Simulation summary

[DFT-r2SCAN] tetragonal CsMnSb (space group No. 129): net magnetic moment μ = 0.00 Bohr magnetons per atom
[DFT-r2SCAN] tetragonal Co₂Cu (space group No. 140): net magnetic moment μ = 1.24 Bohr magnetons per atom
[DFT-PBEsol] hexagonal triiron aluminide (Fe₃Al) (space group No. 194), external pressure of 12 GPa (remark: doubtful): net magnetic moment μ = 1.52 Bohr magnetons per atom [measured: Fe3Al (Fm-3m) at ambient pressure: saturation moment per atom 1.3 μB]
[DFT-PBE] orthorhombic CoPd (space group No. 25), in the ferromagnetic phase: net magnetic moment μ = 1.09 Bohr magnetons per atom [measured: CoPd (alloy, Fm-3m): saturation moment per atom 1.165 μB (magnetic induction)]